Compound & Symmetry & System & measured & Theory & Remark & Result \\
\hline
(001) monoclinic PdAs₂ surface & C2/c & 10.6 Å thick film & - & DFT (LDA) & - & work function 4.99 eV \\
orthorhombic SnK₂O₃ & Pnma & - & - & DFT-PBEsol & - & hole mass (harmonic mean over directions) 3.370 m_e \\
trigonal WZrN₂ & P3 & Ti substituting for Zr (Ti_Zr) (3-fold site), substitution level 1/9 & - & PET-OMat-S+D3(BJ) (machine-learned potential) & - & substitution energy 0.06 eV \\
RuSc & - & (110) slab, t ≈ 9 Å, outermost Sc atoms replaced with Hf & - & DFT (LDA) & doubtful: the average over energy may be far from the value at the Fermi level itself, and can even change the other way & density of states within about 0.2 eV of the Fermi level 0.949 states/eV per atom \\
(001) orthorhombic Fe₂MoB₄ surface & Immm & 18.8 Å thick film & - & DFT-PBEsol & - & computed band gap 0.00 eV \\
cubic Cr₂MnO₄ & F4̄3m & - & - & DFT-r2SCAN & - & largest spin moment on one atom 3.974 μB \\
SrAl2Si2 & P-3m1 & - & a = 4.183, c = 7.41 Å (single crystal, 90 K, single-crystal diffraction) & DFT-PBEsol & - & lattice constant a 4.179 Å; lattice constant c 7.341 Å; density 2.957 g/cm³; mean distance to the nearest neighbour 2.646 Å; shortest distance between two atoms 2.522 Å \\
orthorhombic Ti₂ZrHfO₈ & C222 & - & - & DFT-PBE & - & highest zone-centre vibration of the computed cell 821.0 cm⁻¹ \\
(110) tetragonal NbN surface & I4₁md & 9.3 Å thick film & - & DFT-r2SCAN & - & mean distance to the nearest neighbour 2.149 Å; distance between the film's outermost nuclei 8.080 Å; shortest distance between two atoms 2.111 Å \\
Ge & - & neutral H interstitial defect (Hᵢ), calculated in a cell of 32 atoms & - & GFN1-xTB (tight binding) & - & density of states within about 0.4 eV of the Fermi level 0.134 states/eV per atom \\
beta-tin-type InSb & - & - & - & DFT-PBEsol & - & density of states within about 0.2 eV of the Fermi level 0.406 states/eV per atom; mean Fermi velocity 12.10 10⁵ m/s \\
K & - & (0001) slab, t ≈ 8 Å, outermost K atoms replaced with Na & - & PBE+SOC & - & work function 2.65 eV \\